DFT results

We ran SevenNet-l3i5+D3(BJ) (machine-learned potential) on InAl₅NAs₅ (No. 25) and found that its Voigt–Reuss–Hill shear modulus is 28.63 GPa, its polycrystalline Young's modulus (Hill) is 76.59 GPa, its ν_VRH is 0.337, its Vickers hardness (empirical model) is 4.324 GPa, its longitudinal acoustic velocity (polycrystalline average) is 5.283 km/s and its polycrystalline transverse sound velocity is 2.617 km/s.

We ran HSE06 on Pb3SeTe2 (Pmmn) and found that its calculated band gap is 0.86 eV.

We ran GGA-PBEsol on MoW₈ (No. 139) and found that its calculated band gap is 0.00 eV.

We ran EAM (force field) on Mo₄Co₃Pt₃ (No. 156) and found that its bulk modulus K is 177 GPa.

Measurements on TiCr2 (P63/mmc) at ambient pressure find a volume of 14.05 Å³/atom (diffraction). We ran r2SCAN+rVV10 on C14 TiCr₂ (No. 194) (3 GPa) and found that its atomic volume is 13.0 Å³/atom.

We ran GGA-PBEsol on Co₂NiIn₃ (No. 139) (I4/mmm atomic arrangement with 56% mixed pairs) and found that its mass per unit volume is 9.793 g/cc, its average nearest-neighbor distance is 2.658 Å, its lattice parameter a is 4.360 Å and its unit cell dimension c is 18.59 Å.

We ran GGA-PBEsol on Cd₄SnSe₅ (No. 139) (with the lattice vectors of Cd₄SnS₅) and found that its near-Fermi-level density of states (DOS, window half-width ≈ 0.2 eV) is 0.185 states/eV per atom.

We ran WC on TiMn₂Cd (No. 123) (remark: doubtful) and found that its atomic volume is 14.4 Å³/atom.